Simulation summary

1. Ta2NbCN2 (Pm), under biaxial strain of +1.5% in the (100) plane: PET-OMat-S (machine-learned potential) mean atomic volume 12.1 A^3/atom
2. MnFePtNi9 (Amm2), under biaxial strain of +2.4% in the (001) plane: SevenNet-0 (machine-learned potential) mean atomic volume 11.7 A^3/atom
3. Gd2Rh9B4C2 (P6/mmm): PBE+U mean atomic volume 13.6 A^3/atom
4. bcc Nb: DFT (PBEsol) mean atomic volume 17.7 A^3/atom [expt.: volume = 18.56 Å³/atom (diffraction)]